Simulation summary

* In2Te3 [I41/amd]: PBE+D3(BJ) volume 29.4 Å³/atom; vs experimental value: In2Te3 (F-43m): volume = 35.18 Å³/atom (diffraction)
* Sn2CGe [P-4m2]: PET-OMat-S (machine-learned potential) (remark: without LO-TO splitting) highest zone-center phonon frequency 450 cm-1
* W4Ag3 [#42]: r2SCAN+rVV10 (remark: doubtful: it includes the strain energy of another functional's geometry) formation energy 0.45 eV/atom
* MnFeSSe, 2D sheet: HSEsol (remark: doubtful) net magnetic moment 0.25 μB/atom
* ordered Ca3P0.5As1.5 [#166]: PBEsol lowest optical phonon at the zone centre (negative if imaginary) 37.46 cm⁻¹
* Al6N5P [#8], (001)-plane biaxial strain: -3%: PBE longest distance from P to its first shell of neighbours 2.235 Å, strain normal to the (001) plane 2.189 %
* RuNiIrAl2 [#107]: PBE formation energy -0.24 eV/atom
* YSc2GaN4 [#8], at p = 16 GPa: PBE mean electron effective mass 0.28 m_e
* NiSe [#131], uniaxial strain ∥ [001]: +1.5%: PBEsol (remark: doubtful: the average over energy may be far from the value at the Fermi level itself, and can even change the other way) density of states within about 0.2 eV of the Fermi level 0.619 states/eV per atom
* BeAl2P2S [P-6m2]: PET-MAD-S 1.6+D3(BJ) (machine-learned potential) formation energy -0.40 eV/atom
* Hf2TiMoSi4 [#47], at p = 3 GPa: PBE lattice constant a 3.684 Å, lattice constant b 4.537 Å, lattice constant c 7.515 Å, density 8.107 g/cm³, mean distance to the nearest neighbour 2.596 Å, shortest distance from Si to its first shell of neighbours 2.548 Å
* ordered Ge0.3Si0.7 [#119]: PET-OMat-S (machine-learned potential) (remark: without LO-TO splitting) highest zone-center phonon frequency 492 cm-1; vs experimental value: Ge0.3Si0.7 (alloy, Fd-3m): highest zone-centre phonon = 499 cm⁻¹ (film, Raman)
* As2S3, 2D sheet, uniaxial strain εyy = +2%, y in-plane and ⊥ shortest lattice vector: HSE06@PBE electron affinity 3.53 eV
* alpha-LiGaO2: GW (G0W0@PBE) calculated smallest direct gap 6.333 eV; vs experimental value: LiGaO2 (Pna21): band gap = 5.6 eV (powder, optical band gap)
* BaY2Zr [P-6m2]: TPSS density of states within about 0.2 eV of the Fermi level 1.305 states/eV per atom
* LiIrIn2 [#225]: PET-OMat-S (machine-learned potential) longitudinal speed of sound in a polycrystal 3.788 km/s, transverse speed of sound in a polycrystal 1.868 km/s, elastic Debye temperature 240.4 K